Simulation summary

crystal & space group & functional & calculated band gap [eV] & experiment \\
\hline
ordered InAs0.5Sb0.5 & P3m1 & PBEsol0 & 0.00 & InAs0.5Sb0.5 (alloy, zinc blende, F-43m): band gap 0.11 eV (film, 5 K, magneto-infrared transmission) \\
2H delafossite CuInO2 & - & GW (G0W0 from PBEsol) & 1.64 & - \\